First-principles data

[r²SCAN] TaNbMoMn (F-43m), neutral Mn vacancy, 32-atom cell: electronic DOS in a window of about ±0.4 eV centered on the Fermi energy = 0.734 states/eV per atom
[r²SCAN] Ag2O4P (I4/mmm), neutral point defect H_i, 28-atom supercell: maximum atomic displacement in the host lattice = 1.919 Å
[LDA] BaMg2S3 (Immm), neutral point defect Vac_Mg, 30-atom supercell, elemental reference states (remark: doubtful: it includes the strain energy of another functional's geometry): E_form = 5.5 eV
[AM05] Al6Cu5Ni (Cmmm), neutral point defect Vac_Al (next to 6 Al, 6 Cu and 2 Ni), 36-atom supercell, elemental reference states (remark: doubtful: it includes the strain energy of another functional's geometry): E_form = 1.2 eV
[MACE-MPA-0 (machine-learned potential)] cubic rhenium(VI) oxide (Pm-3m): mean atomic volume = 14 Å3/atom [expt.: volume = 13.02 Å³/atom (diffraction)]
[r²SCAN] Ga4IrPt3Sr2 (P-4m2): unit-cell parameter a = 4.321 Å, lattice constant c = 10.40 Å
[HSE06] Ni3O6Tl (C2/m), (0 1 0)-oriented surface, t_film = 12.7 Å: calculated VBM–CBM gap = 1.3 eV
[PBEsol] Ag5Au4InSn2 (P3m1): electronic DOS in a window of about ±0.4 eV centered on the Fermi energy = 0.297 states/eV per atom
[LDA] InGaP2 (P4/mmm) (remark: doubtful: it includes the strain energy of another functional's geometry): mixing energy relative to InP and GaP in the Fm-3m structure = 50.69 meV atom⁻¹
[r²SCAN] MgLi2SiSe2S2 (C2): hole effective mass (harmonic mean over directions) = 1.357 m_e, G_H = 19.06 GPa, aggregate Young's modulus Y (VRH) = 49.73 GPa, max. Γ phonon freq. (computed cell) = 510.8 cm-1, mixing energy relative to MgLi2SiS4 and MgLi2SiSe4 in the I-42m structure = 2.752 meV atom⁻¹, ν_H = 0.305
[DD-RSH-CAM] Al3GaN4 (I-42m), point defect As_N, 1 of 20 replaced: calculated widest DOS gap near the Fermi level E_F = 3.981 eV, calculated ε(lowest unoccupied) − ε(highest occupied) = 3.981 eV [expt.: Al3GaN4 (alloy, P63mc): band gap = 5.2 eV (film, doped, 295 K, photoluminescence)]
[r2SCAN+rVV10+SOC] AlMo4TiW2 (R-3m), neutral point defect Al_Ti, 32-atom supercell: electronic DOS in a window of about ±0.4 eV centered on the Fermi energy = 0.782 states/eV per atom
[PBEsol] Co4Cu3Ni3 (P3m1), point defect Pt_Ni (site 1 of 3), 8.33% Pt doping: electronic DOS in a window of about ±0.4 eV centered on the Fermi energy = 0.970 states/eV per atom, spin polarization near E_F = -59.43 %, total spin moment per cell = 32.85 μB, largest atomic spin magnetic moment = 1.749 μB
[PET-OMAD-S (machine-learned potential)] La6NiSn2 (P31m), neutral point defect Vac_Sn, 27-atom supercell, elemental reference states: E_form = 2.3 eV
[HSE06] hexagonal perovskite rubidium cobalt trichloride (P63/mmc), (11-20)-oriented surface, t_film = 6.9 Å: net magnetization = 0.6 μB per atom
[r²SCAN] AlCo7 (Fm-3m), point defect Ir_Co (next to 12 Co), 1 of 28 replaced: substitution energy = 0.0 eV
[PBEsol] Hf2Zn3In (Fmmm), neutral Hf vacancy (next to 2 Hf, 2 In and 10 Zn), 36-atom cell, from the pure elements: E_form = 2.3 eV
[r²SCAN] cubic Hf3N4 (I-43d), Ni substituting for Hf, 1 in 12: unit-cell parameter a = 6.702 Å, mean distance between the dopant and its 8 nearest neighbours = 2.334 Å, change in average atomic volume = -0.220 %
[EAM (force field)] ZrTiAg8 (C2/m): G_H = 25.43 GPa, aggregate Young's modulus Y (VRH) = 70.01 GPa, max. Γ phonon freq. (computed cell) = 251.3 cm-1, mixing energy relative to ZrAg4 and TiAg4 in the Immm structure = -2.109 meV atom⁻¹, ν_H = 0.376, isotropic aggregate V_P = 3.700 km/s
[WC] L12 Pd3Ti, point defect Nb_Ti, 1 of 8 replaced (remark: doubtful): electronic DOS in a window of about ±0.4 eV centered on the Fermi energy = 1.083 states/eV per atom
[r2SCAN+D3(BJ)-ATM] Zn3V2O8 (trizinc divanadate) (R-3m): hole effective mass (harmonic mean over directions) = 1.363 m_e, max. Γ phonon freq. (computed cell) = 861.2 cm-1
[r²SCAN] Sr2Cu4GeP3 (P-4m2), neutral P vacancy (5-fold site), 40-atom cell: mean outward displacement of first-shell atoms from the defect site = 0.353 Å, maximum atomic displacement in the host lattice = 0.363 Å
[HSE06] PdPtTi2 (Cmmm), neutral point defect Pt_Ti, 32-atom supercell, elemental reference states (remark: doubtful: it includes the strain energy of another functional's geometry): E_form = -0.8 eV
[HSE06] Al2AsP (Pca21), (1 0 0)-oriented surface, t_film = 10.2 Å: calculated VBM–CBM gap = 2.0 eV